Calculations on Cu3 S2 Ta1 Te2 (Cmm2, orthorhombic) (P = 2 GPa) with GLLB-SC yield a computed bandgap energy of 1.9 eV. With SOGGA11-X, we obtain for S1 Sb2 Se1 Te1 (P2/m, monoclinic) a computed bandgap energy of 1.5 eV. Calculations on TiO2-II (+2.4% strain along the [010] axis, no transverse cell relaxation) with DFT-HSE06 yield a computed bandgap energy of 4.1 eV. When TiO2 (Pbcn) is measured, the optical gap is 3.18 eV (nanostructure, roughly, taken as an indirect gap, at an unstated temperature, by EELS and diffuse reflectance, on a nanocrystalline powder). With v2-sregTM, we obtain for CGeSi8 (R3m) a computed bandgap energy of 0.0 eV. With PBEsol+U, we obtain for Mg1 Se2 Zn1 (R-3m, rhombohedral) a computed bandgap energy of 0.4 eV. Calculations on Hf5 In1 (P4/mmm, tetragonal) (using the Nb5In cell parameters) with N12 yield a computed bandgap energy of 0.0 eV. With r²SCAN0, we obtain for anti-Ruddlesden-Popper Ca4Sb2O a computed bandgap energy of 2.5 eV. With DD-RSH-CAM, we obtain for At1 Cl1 H8 N2 (F-43m, cubic) (P = 1.5 GPa) a computed bandgap energy of 6.1 eV. With DFT-HSE06, we obtain for F4 Fe1 (Cmmm, orthorhombic) (remark: not the ground state) a computed bandgap energy of 2.5 eV. Calculations on In4 S2 Se1 Te3 (P1, triclinic) with GLLB-SC yield a computed bandgap energy of 2.0 eV. With RS-DDH, we obtain for Cl4 K1 Rb2 Tl1 (P2/m, monoclinic) a computed bandgap energy of 6.6 eV. Calculations on Cd1 Hg1 Se1 Te1 (Pm, monoclinic) with DFT-HSE06 yield a computed bandgap energy of 0.5 eV. Calculations on O4 Rh1 Sc1 Zn1 (Imma, orthorhombic) with GW (G₀W₀@PBE) yield a computed bandgap energy of 1.8 eV. Calculations on As1 B4 P1 Sb2 (Pmm2, orthorhombic) (P = 6 GPa) with DFT-HSE06 yield a computed bandgap energy of 0.8 eV. With GW (G₀W₀@r²SCAN), we obtain for As1 Ba1 O6 Sr1 Y1 (F-43m, cubic) a computed bandgap energy of 6.2 eV. With HSE06+D3(BJ), we obtain for CTe2 (Pa-3) a computed bandgap energy of 1.6 eV.